orthorhombic HfRu$_{2}$Ga (Immm); DFT (r2SCAN); V/N 15.1 Å³ per atom
cubic NbPtAl (F$\bar{4}$3m); PET-MAD-S 1.6 (machine-learned potential); V/N 18.5 Å³ per atom
tetragonal ordered PdIn$_{0.5}$Al$_{0.5}$ (P4/mmm); TPSS; V/N 15.9 Å³ per atom
Zr2RuSi2 (Immm), +1% uniaxial strain along [001]; hybrid DFT (HSE06); V/N 16.6 Å³ per atom
tetragonal Pd$_{5}$Ag (P4/mmm); PET-OMat-S (machine-learned potential); V/N 15.7 Å³ per atom
tetragonal LiCuInAlTe$_{4}$ (I$\bar{4}$); DFT (r2SCAN); V/N 30.0 Å³ per atom
Ga3AlP2N2 (Pm); TM; V/N 15.2 Å³ per atom
tetragonal Pd$_{2}$Cu$_{2}$Zn (I4/mmm); DFT-PBEsol; V/N 12.9 Å³ per atom
hexagonal NaSnN (P6$_{3}$mc); r²SCAN+D3(BJ); V/N 17.0 Å³ per atom [measured: volume = 17.44 Å³/atom (220 K, diffraction)]
zinc blende mercury(II) selenide (F$\bar{4}$3m), +1% biaxial strain in the (110) plane; TPSSh; V/N 30.6 Å³ per atom [measured: unstrained HgSe (F-43m): volume = 27.98 Å³/atom (diffraction)]
trigonal HgBe$_{5}$S$_{3}$Se$_{3}$ (P3m1); r²SCAN+D3(BJ); V/N 17.2 Å³ per atom
trigonal HfPtSe$_{3}$Te (P3m1), +1.5% biaxial strain in the (0001) plane; optB88-vdW; V/N 26.2 Å³ per atom
monoclinic Pd$_{2}$InF$_{8}$ (C2/m), +0.5% uniaxial strain along [010]; DFT-PBEsol; V/N 13.9 Å³ per atom
tetragonal PdInSn (P4$_{2}$/mmc); r²SCAN+D3(BJ)+SOC; V/N 21.8 Å³ per atom
trigonal CdHg$_{5}$Te$_{6}$ (P31m); r²SCAN0; V/N 34.5 Å³ per atom
orthorhombic CdBe$_{3}$S$_{3}$Se (Pmm2), -3% uniaxial strain along [100]; TM; V/N 16.9 Å³ per atom
orthorhombic PbTi$_{2}$SnO$_{6}$ (Amm2), +1.2% biaxial strain in the (001) plane; DFT (LDA) (remark: doubtful: it relaxed to a cell whose proportions differ from the given one's by over 8%); V/N 12.2 Å³ per atom
orthorhombic SnSbSe (Pmn2$_{1}$); BEEF-vdW; V/N 32.9 Å³ per atom
rhombohedral Zn$_{2}$Ga$_{2}$O$_{5}$ (R3m); DFT (LDA); V/N 10.6 Å³ per atom
Al6PAs5 (C222); PET-MAD-S 1.6 (machine-learned potential); V/N 22.5 Å³ per atom
tetragonal VMn$_{2}$ (I4/mmm); DFT (r2SCAN); V/N 11.3 Å³ per atom
monoclinic NiPdAg$_{2}$O$_{4}$ (P2/m); DFT (r2SCAN); V/N 12.5 Å³ per atom
orthorhombic TaW$_{3}$Mo$_{4}$ (Pmmm), +1.5% biaxial strain in the (100) plane; PET-OMat-S (machine-learned potential); V/N 16.5 Å³ per atom
tetragonal Y$_{3}$ScIr$_{4}$ (P4/mmm); r²SCAN+SOC; V/N 19.0 Å³ per atom
ZrHfNiSi3 (Amm2); MACE-MPA-0 (machine-learned potential); V/N 16.1 Å³ per atom
Sr3Ca2Bi2O2 (P-4m2); MACE-MPA-0 (machine-learned potential); V/N 27.7 Å³ per atom
anti-Ruddlesden–Popper Ca$_{4}$As$_{2}$O (I4/mmm); DFT (r2SCAN); V/N 22.7 Å³ per atom
orthorhombic Ti$_{3}$Ru (Immm), +2% biaxial strain in the (001) plane; DFT-PBEsol; V/N 15.6 Å³ per atom
trigonal La$_{3}$In$_{2}$Ga (P$\bar{3}$m1); hybrid DFT (HSE06); V/N 29.6 Å³ per atom
hexagonal PtGa (P6$_{3}$/mmc); DFT (r2SCAN); V/N 16.9 Å³ per atom
tetragonal Ga$_{2}$S$_{2}$Te (I4$_{1}$md); DFT (LDA); V/N 24.4 Å³ per atom
rhombohedral ScAuO$_{2}$ (R$\bar{3}$m), +3% biaxial strain in the (0001) plane; MACE-MPA-0+D3(BJ) (machine-learned potential); V/N 14.4 Å³ per atom